VO₂ (vanadium(IV) oxide) (space group Fmm2, orthorhombic), keeping the TaO₂ lattice by r²SCAN+D3(BJ) -> DOS near EF (about ±0.2 eV) 0.178 states/eV per atom, avg. Fermi velocity vF 3.141 10⁵ m/s, spin polarization ratio near the Fermi energy 95.41 %, maximum atom-resolved spin moment 0.956 Bohr magnetons
Bi₂S₂Te (space group R3m, rhombohedral) by rev-vdW-DF2 -> formation energy from the elements -0.4 eV per atom
Bi₂S₃O₁₀ (space group C2/c, monoclinic) by hybrid DFT (HSE06) -> computed bandgap 5.0 eV
In₂Ti₆O (space group P3̄m1, trigonal), starting from the C2/m structure by MS0 (remark: doubtful: it includes the strain energy of another functional's geometry) -> formation energy from the elements -0.8 eV per atom
In₂MgGeN₄ (space group Pmm2, orthorhombic) by PET-OMAD-S (machine-learned potential) -> lowest zone-center optical phonon frequency (negative if imaginary) -328.0 cm⁻¹
NiCd₅O₆ (space group P31m, trigonal) by DFT (PBEsol) -> DOS near EF (about ±0.4 eV) 0.255 states/eV per atom, spin polarization ratio near the Fermi energy -83.44 %, maximum atom-resolved spin moment 1.536 Bohr magnetons
InCu₄Ca (space group F4̄3m, cubic), biaxially strained by +1% in the (110) plane by PET-OMat-S (machine-learned potential) -> volume 16 Å^3/atom
AlB₄N₅ (space group I4̄, tetragonal), under uniaxial strain of +3% in the [001] direction by DFT (PBEsol) -> effective mass of electrons 0.41 mₑ
GdY2Zn6Al6 (space group Fmmm) by DFT (PBEsol) -> formation energy from the elements -0.4 eV per atom
BeO (space group P42/mnm), +3% biaxial strain in the (100) plane by hybrid DFT (HSE06) -> computed bandgap 8.7 eV; vs experimental value: unstrained BeO (wurtzite, P63mc): band gap 10.59 eV
C16H10ZnN4O2 (space group P-1) by r²SCAN+D3(BJ) -> volume 10 Å^3/atom
Cs₂AgBiCl₆ (caesium silver bismuth chloride) (space group P4/mmm, tetragonal), P4/mmm atomic arrangement with 67% mixed pairs by DFT (PBEsol) -> ΔE relative to the Fm3̄m configuration 36.80 meV/atom
C₆H₄Br₂O₂S (space group Pc, monoclinic), biaxially strained by -1% in the (001) plane by r²SCAN+D3(BJ)-ATM -> hole effective mass (harmonic mean over directions) 4.377 mₑ, energy relative to the unstrained structure 0.161 meV/atom, mean in-plane stress (negative in compression) -0.196 GPa
CrAu4 (space group I4/m), spins 120° spiral by DFT (PBEsol) -> net magnetization 0.0 Bohr magnetons per atom
FeWTa₂ (space group P4/mmm, tetragonal), ↑↓↑↓ spin stacking of (100) planes by BLYP+SOC -> DOS near EF (about ±0.4 eV) 0.753 states/eV per atom, maximum atom-resolved spin moment 0.580 Bohr magnetons, maximum on-site orbital magnetic moment (absolute value) 0.040 Bohr magnetons
Sn₂InCo₄Sb (space group I4/mmm, tetragonal) by DFT (LDA) -> lowest zone-center optical phonon frequency (negative if imaginary) -122.6 cm⁻¹
antiperovskite SnCa₃O (space group Pm3̄m, cubic), under an applied pressure of 0.5 GPa by mBEEF -> computed bandgap 0.3 eV
NiLa₂Se₄ (space group Fmmm, orthorhombic) by DFT (r2SCAN) -> formation energy from the elements -1.7 eV per atom
Lu₆CN₂ (space group C2/m, monoclinic) by LAK -> DOS near EF (about ±0.2 eV) 0.479 states/eV per atom
ordered Zr₀.₂₅Ti₀.₇₅Se₃ (space group Cm, monoclinic), under uniaxial strain of +0.5% in the [100] direction by GFN1-xTB (tight binding) -> volume 19 Å^3/atom
Ga₅IrZr (space group P4/mmm, tetragonal), biaxially strained by +1% in the (001) plane by DFT (PBEsol) -> DOS near EF (about ±0.2 eV) 0.396 states/eV per atom, mean in-plane stress (negative in compression) 1.667 GPa
MnGeO3 (space group C2/c), spins alternating (001) planes by DFT (PBEsol) -> volume 12 Å^3/atom; vs experimental value: MnGeO3 (Pbca): volume 12.07 Å³/atom (diffraction)
NiMg₂ (space group Fm3̄m, cubic) by DFT (PBEsol) (remark: without LO-TO splitting) -> highest Γ-point phonon frequency 273 cm⁻¹
MnCoSb3 (space group Cmmm) by PET-OMat-S (machine-learned potential) (remark: doubtful: it includes the strain energy of another functional's geometry) -> formation energy from the elements 0.0 eV per atom